mBJ predicts that Na3Sc3Ga2N6 (space group No. 174) (under biaxial strain of +1.6% in the (0001) plane) has a computed E_gap of 0.74 eV. r2SCAN meta-GGA predicts that In2GaAs3 (space group C2/m) (at 3 GPa) has a computed E_gap of 0.00 eV. HSE06 hybrid DFT predicts that TlPbBr3 (space group No. 221) has a computed E_gap of 2.25 eV. HSE06+D3 gives selenium monosulfide (space group No. 1) (under biaxial strain of +1% in the (001) plane) a computed E_gap of 2.71 eV. OFR2 predicts that CrPt6Al (space group No. 123) has a computed E_gap of 0.00 eV. DFT-LDA predicts that NbPt4S4Se6 (space group No. 156) has a computed E_gap of 0.00 eV. GW (G₀W₀@HSE06) gives ilmenite cadmium metastannate a computed E_gap of 3.11 eV. When it is measured, the band gap is 3.07 eV (ilmenite). r2SCAN50 predicts that Cu6SnMoS8 (space group No. 216) has a computed E_gap of 4.03 eV. HSE06 hybrid DFT predicts that Nb2VAu2 (space group I4/mmm) has a computed E_gap of 0.00 eV. mBEEF predicts that IrPd2Ge4 (space group No. 2) has a computed E_gap of 0.00 eV. LDA+U gives FeO4 (space group No. 121) a computed E_gap of 0.36 eV. GGA-PBEsol gives PtAu (space group No. 65) a computed E_gap of 0.00 eV. In experiments on Au0.5Pt0.5 (alloy), the band gap is 0 eV (metallic, no gap). HSE06 hybrid DFT gives MnCu4S5 (space group No. 82) ((001) biaxial strain, ε∥ = +2%, ε⊥ = 0) a computed E_gap of 0.00 eV. HSE06+D3 predicts that C6H4BBrO2 (space group No. 15) (under biaxial strain of -2.25% in the (001) plane) has a computed E_gap of 4.77 eV. HSE06 hybrid DFT gives anticotunnite lithium oxide (under uniaxial strain of +1.5% in the [001] direction) a computed E_gap of 7.39 eV. Measurements on unstrained Li2O (Fm-3m) find an optical gap of 6.6 eV (optical absorption). r2SCAN meta-GGA predicts that Cd6S5Se (space group R3m) (at 0.5 GPa) has a computed E_gap of 1.22 eV.